Calculated properties

At the DFT-HSE06 level, trigonal Li₂HfF₆ (P3̄1m, No. 162) shows a volume of 11 Å³/atom. In the lab, Li2HfF6 (P-31m) shows a volume of 11.06 Å³/atom (293 K, diffraction).

According to PBE0, Rb2BeF4 (Pnma) has a volume of 17 Å³/atom. Experiment gives it a volume of 16.21 Å³/atom (diffraction).

According to DFT-r2SCAN, Sc2InGa (Cmcm) has a volume of 21 Å³/atom.

According to DFT-r2SCAN, trigonal ZnAl₃ZrN₅ (P3m1, No. 156) has a volume of 11 Å³/atom.

According to DFT-r2SCAN, monoclinic BeP₂O₆ (P2₁/c, No. 14) has a volume of 12 Å³/atom. In experiments on it, the volume is 11.51 Å³/atom (diffraction).

At the r²SCAN+U level, monoclinic Li₂V₂O₅(SO₄) (Cm, No. 8) (no spin) shows a volume of 14 Å³/atom.

At the DFT-r2SCAN level, orthorhombic YCoSi₂ (Cmcm, No. 63) shows a volume of 16 Å³/atom.

According to DFT-r2SCAN, orthorhombic PdCuSn (Pnma, No. 62) has a volume of 16 Å³/atom.

According to DFT-r2SCAN, rhombohedral Ti₂Fe₂Ru₂SnSb (R3̄m, No. 166) has a volume of 15 Å³/atom.

According to DFT-r2SCAN, cubic Li₂AuSb (F4̄3m, No. 216) has a volume of 18 Å³/atom. Experiment gives it a volume of 16.71 Å³/atom (diffraction).

According to r²SCAN+rVV10, hexagonal RbCoCl₃ (P6₃/mmc, No. 194) has a volume of 24 Å³/atom.

According to DFT-r2SCAN, ZnMnS2 (P3m1) has a volume of 21 Å³/atom.

At the DFT-PBE level, orthorhombic Ta₄B₃C₂ (Cmcm, No. 63) shows a volume of 11 Å³/atom.

According to r²SCAN+rVV10, thortveitite-type Mn₂P₂O₇ has a volume of 11 Å³/atom. Experiment gives Mn2P2O7 (C2/m) a volume of 11.45 Å³/atom (diffraction).

At the r²SCAN+U level, rhombohedral Ni₅Te₂O₁₂ (R3, No. 146) shows a volume of 10 Å³/atom.

According to DFT-r2SCAN, tetragonal Y₂Au₃Ga₅ (P4̄m2, No. 115) has a volume of 19 Å³/atom.

According to DFT-r2SCAN, NaMnNi2P2 (P-3m1) has a volume of 15 Å³/atom.

According to DFT-PBE, orthorhombic Cs₃BO₃ (Cmcm, No. 63) (no spin) has a volume of 26 Å³/atom.

According to r²SCAN+rVV10, RbAgHfTe3 (P21/m) has a volume of 32 Å³/atom. Measurements on it find a volume of 31.51 Å³/atom (diffraction).

At the r²SCAN+rVV10 level, monoclinic Y₂SnSe₅ (C2/m, No. 12) shows a volume of 24 Å³/atom.

At the r²SCAN+U level, trigonal LiBe₂CrO₄ (P3m1, No. 156) shows a volume of 8 Å³/atom.

According to DFT-r2SCAN, tetragonal Sc₄AlAs (I4mm, No. 107) has a volume of 21 Å³/atom.

According to DFT-r2SCAN, tetragonal K₄IrO₄ (I4/m, No. 87) has a volume of 18 Å³/atom.

According to DFT-PBE, cubic HfGa₃ (Pm3̄m, No. 221) (no spin) has a volume of 17 Å³/atom. In experiments on HfGa3 (I4/mmm), the volume is 17.01 Å³/atom (diffraction).